formula  space group  case  functional  remark  result  experimental value
ordered Ge0.25Si0.75  Cm  As_{Ge} (site 2 of 2), x_As = 25%  r²SCAN  -  lattice constant a 13.96 Å; lattice constant b 3.921 Å; lattice constant c 6.309 Å; mean distance from the doped site to its 4 nearest neighbours 2.418 Å; change in volume per atom -0.233 %  -
Hf2ZrTa3N6  P3m1  Nb substituting for Ta (site 3 of 3), 16.7% Nb  r²SCAN  -  lattice constant a 3.043 Å; lattice constant c 16.65 Å; mean distance from the doped site to its 6 nearest neighbours 2.228 Å; change in volume per atom 0.091 %  -
ReMoS2Te2  Imm2  As_{Te} (next to 2 Mo and 1 Re), x_As = 25%  r²SCAN  -  lattice constant a 7.082 Å; lattice constant b 7.373 Å; lattice constant c 9.998 Å; mean distance from the doped site to its 3 nearest neighbours 2.654 Å; change in volume per atom -1.954 %  -
NbPt2Se6  P-3m1  Bi substituting for Pt, 25% Bi  rev-vdW-DF2  -  lattice constant a 3.703 Å; mean distance from the doped site to its 6 nearest neighbours 2.866 Å; change in volume per atom 3.841 %  -
K2PtF6  P-3m1  O substituting for F, 5.56% O  PBEsol  doubtful  lattice constant a 5.721 Å; lattice constant c 4.539 Å; mean distance from the doped site to its nearest neighbour 1.846 Å  -
Ta3SbO10  Pmm2  F_{O} (site 10 of 10), x_F = 5%  PBEsol  -  lattice constant a 3.868 Å; lattice constant b 3.883 Å; lattice constant c 13.10 Å; mean distance from the doped site to its 2 nearest neighbours 2.036 Å; change in volume per atom 1.730 %  -
Cu  -  (0001)-oriented film, slab thickness of about 10 Å  PBEsol  -  lattice constant a 2.524 Å; mean distance to the nearest neighbour 2.524 Å; height between the outermost atoms 8.259 Å  -
GeSi5C5Sn  R3  In_{Si} (site 2 of 3), on 1 of 10 sublattice sites  r²SCAN  -  lattice constant a 5.787 Å; lattice constant c 16.30 Å; mean distance from the doped site to its 3 nearest neighbours 2.160 Å; change in volume per atom 3.798 %  -
zinc-blende BiIn  -  -  PBEsol  -  lattice constant a 6.701 Å  -
Cu3Au-type Pt3Sc  -  -  PBE  -  lattice constant a 4.004 Å  a = 3.958 Å (ordered Cu3Au type)
rock-salt PbSe  Fm-3m  -  PBEsol  -  lattice constant a 6.098 Å; density 8.384 g/cm³; mean distance to the nearest neighbour 3.049 Å; mean distance from Se to its 6 nearest neighbours 3.049 Å  a = 6.127 Å (rock salt, 300 K, neutron powder diffraction), density 8.15 g/cm³ (300 K)
Cu3AgI4  P-43m  Te substituting for I, 12.5% Te  PBEsol  -  lattice constant a 6.047 Å  -
scandium gallium aluminum nitride ScGa2Al3N6  C2/m  -  PBE  -  lattice constant a 5.152 Å; lattice constant b 8.943 Å; lattice constant c 5.184 Å; density 5.141 g/cm³; mean distance to the nearest neighbour 2.052 Å; β of the conventional cell 109.1 °  -
PtGeSb2Te5  P3m1  In substituting for Ge, 1 in 4  rev-vdW-DF2  -  lattice constant a 4.180 Å; lattice constant c 16.93 Å; mean distance from the doped site to its 6 nearest neighbours 3.088 Å; change in volume per atom 1.088 %  -
ordered GaAs0.75Sb0.25  R3m  Sn_{Ga} (site 2 of 4), x_Sn = 25%  PBE  -  lattice constant a 4.196 Å; lattice constant c 43.15 Å; mean distance from the doped site to its 4 nearest neighbours 2.840 Å; change in volume per atom 8.324 %  -
ordered Sr0.2Ca0.8S  R-3m  -  r²SCAN  -  lattice constant a 4.081 Å; lattice constant c 50.02 Å  -